* rhombohedral Co4GeSi3 (space group R3), P = 4.5 GPa: AM05 average volume per atom 10.6 Å3/atom
* TaC2 (space group P6/mmm): SCAN average volume per atom 9.1 Å3/atom
* orthorhombic ZrTa2TiSi4 (space group Pmm2): LDA average volume per atom 15.5 Å3/atom
* hcp Hf: PET-OMat-S (machine-learned potential) average volume per atom 22.4 Å3/atom [observed: volume 22.35 Å³/atom (diffraction)]
* Sc6CoTe2 (space group P-62m): LDA average volume per atom 20.2 Å3/atom
* trigonal SiSn (space group P3m1): PET-OMat-S (machine-learned potential) average volume per atom 27.9 Å3/atom
* orthorhombic Nb2W2CN3 (space group Cmmm): PBEsol average volume per atom 10.4 Å3/atom
* hexagonal Ga2SeS (space group P-6m2): PBE+D3(BJ) average volume per atom 22.9 Å3/atom
* trigonal MgZn2O3 (space group P3m1): SevenNet-0 (machine-learned potential) average volume per atom 12.3 Å3/atom
* hexagonal NiSe (space group P63/mmc): LDA average volume per atom 14.3 Å3/atom [observed: volume 15.51 Å³/atom (diffraction)]
* BaSrSn2Se6 (space group Imm2): PET-MAD-S 1.6 (machine-learned potential) average volume per atom 29.0 Å3/atom
* hexagonal Ti4AlGeC2 (space group P-6m2), +2.4% biaxial strain parallel to (0001): PBE average volume per atom 14.2 Å3/atom
* 4H-Au: EAM (force field) average volume per atom 16.8 Å3/atom [observed: Au (Fm-3m): volume 16.96 Å³/atom (diffraction)]
* monoclinic Cu2Ga2S3Se (space group C2): PET-MAD-S 1.6+D3(BJ) (machine-learned potential) average volume per atom 19.1 Å3/atom
* monoclinic CrCoNi2B4 (space group Pm), -1.5% biaxial strain parallel to (001): PBEsol average volume per atom 7.8 Å3/atom
* 6H-CdI2 (space group P-3m1): PET-OMAD-S+D3(BJ) (machine-learned potential) average volume per atom 32.3 Å3/atom [observed: CdI2 (P3m1): volume 35.47 Å³/atom (diffraction)]
* tetragonal Zr4CSb4 (space group I4/mmm): MACE-MPA-0 (machine-learned potential) average volume per atom 30.4 Å3/atom
* alpha-Ti (space group P63/mmc): PET-OMAD-S (machine-learned potential) average volume per atom 16.7 Å3/atom [observed: volume 17.66 Å³/atom (diffraction)]
* HfTiVN3 (space group I4mm), +1.2% biaxial strain in the (001) plane: MACE-MPA-0 (machine-learned potential) average volume per atom 10.4 Å3/atom
* orthorhombic In4Al2N3As3 (space group Pmm2), -1% biaxial strain parallel to (001): PBEsol average volume per atom 19.0 Å3/atom
* orthorhombic In4AlP2Sb3 (space group Imm2), +1% biaxial strain parallel to (001): MACE-MPA-0 (machine-learned potential) average volume per atom 30.7 Å3/atom
* γ-InSe (space group R3m): PET-MAD-S 1.6+D3(BJ) (machine-learned potential) average volume per atom 29.3 Å3/atom
* hexagonal Nb4TaN5 (space group P-6m2), ε_[0001] = +2%, uniaxial: PET-OMAD-S (machine-learned potential) average volume per atom 10.8 Å3/atom
* CaMg9Co2 (space group P6/mmm): PBEsol average volume per atom 22.0 Å3/atom